Simulation summary

crystal & symmetry & case & method & remark & result & measured \\
\hline
Sb₄SeTe₅ & No. 12 & - & r2SCAN+D3(BJ) & - & lattice constant a 20.64 Å; lattice constant b 4.236 Å; lattice constant c 7.328 Å; density 6.284 g/cm³; mean distance to the nearest neighbour 2.999 Å; β of the conventional cell 96.82 ° & - \\
In₃GaP₂As₂(010) & No. 8 & 8.3 Å film & PBEsol & - & surface energy 0.61 J/m2 & - \\
LiGeTaO5 & C2/c & Ga substituting for Ge, 1 in 4 & PBEsol & - & substitution energy 1.79 eV & - \\
CdZrSb₂ & No. 156 & - & PET-MAD-S 1.6 (machine-learned potential) & - & bulk modulus 41 GPa & - \\
InCl (indium(I) chloride) & No. 63 & (001)-oriented surface, 9.0 Å film & HSE06@PBE & - & calculated band gap 2.51 eV & - \\
B4 magnesium sulfide(101̄0) & - & 10.5 Å film & WC & - & ionization potential 6.43 eV & - \\
Mo₂S₃Te & - & free-standing 2D crystal & LAK & - & ionization potential 5.58 eV & - \\
SnSi₃ & No. 160 & under +3% of biaxial strain in the (0001) plane ({111} on the underlying cubic axes) & SCAN & - & calculated widest gap near the Fermi level 0.378 eV; calculated gap between filled and empty levels 0.378 eV & - \\
CaCdI₄ & No. 10 & free-standing 2D crystal, 4 layers & HSEsol & - & electron affinity 3.90 eV & - \\
RbLuOS & No. 160 & neutral interstitial Rb (Rbᵢ), 28-atom cell, from the pure elements & PBE+D3(BJ) & doubtful: it includes the strain energy of another functional's geometry & formation energy 4.29 eV & - \\
PdNi₂ & No. 164 & - & r2SCAN & - & density of states within about 0.2 eV of the Fermi level 1.223 states/eV per atom; mean Fermi velocity 3.079 10⁵ m/s; spin polarisation near the Fermi level -74.33 %; largest spin moment on one atom 0.858 μB & - \\
Ge3Si & P63mc & (10-10) surface, 7.0 Å film, hydrogen-capped & HSE06@PBE & - & calculated band gap 1.66 eV & - \\
HfSnS₃Se & No. 8 & free-standing 2D crystal, 2 layers & rev-vdW-DF2 & doubtful & ionization potential 6.39 eV & - \\
CdIn(010) & No. 65 & 11.8 Å film & PET-MAD-S 1.6 (machine-learned potential) & - & surface energy 0.47 J/m2 & - \\
Pd₃Ni₅ & No. 6 & Co-for-Pd substitution (Co_{Pd}) (next to 4 Ni and 8 Pd), 16.7% Co & optB88-vdW & - & density of states within about 0.4 eV of the Fermi level 1.571 states/eV per atom; spin polarisation near the Fermi level -68.10 %; net spin moment of the cell 9.906 μB; largest spin moment on one atom 1.875 μB & - \\
InGa₃P₃As & No. 156 & neutral P vacancy defect (v_{P}) (next to 1 Ga and 3 In), 32-atom cell, from the pure elements & PBEsol & - & formation energy 2.05 eV & - \\
TaWS₄ & No. 187 & Nb-for-Ta substitution (Nb_{Ta}), 1 in 4 & PBE+D3(BJ) & - & density of states within about 0.4 eV of the Fermi level 0.336 states/eV per atom & - \\
AlInO₃ & No. 12 & - & PBE & - & volume 12.2 Å³/atom & - \\
GaAl3O6 & R3 & neutral O vacancy (site 1 of 2), 40-atom cell, from the pure elements & SevenNet-0 (machine-learned potential) & - & formation energy 5.92 eV & - \\
WMo₂C₃ & No. 8 & - & PBEsol & - & bulk modulus 384 GPa & - \\
HfFeGe & P-62m & - & PBEsol & doubtful & magnetic moment 0.08 μB/atom & - \\
Nb2Br5Cl3 & Cm & - & vdW-DF-cx & - & electron effective mass 1.53 m_e & - \\
Al₃Ag & No. 221 & neutral antisite Ag on the Al sublattice (Ag_{Al}), 32-atom cell & PBE & doubtful & density of states within about 0.4 eV of the Fermi level 0.361 states/eV per atom & - \\
InGaZnO₄ (IGZO) & No. 160 & neutral antisite Ga on the In sublattice (Ga_{In}), 28-atom cell & PBEsol & - & calculated widest gap near the Fermi level 1.096 eV; calculated gap between filled and empty levels 1.096 eV & undoped InGaZnO4 (R-3m): band gap 3.27 eV (powder, optical gap) \\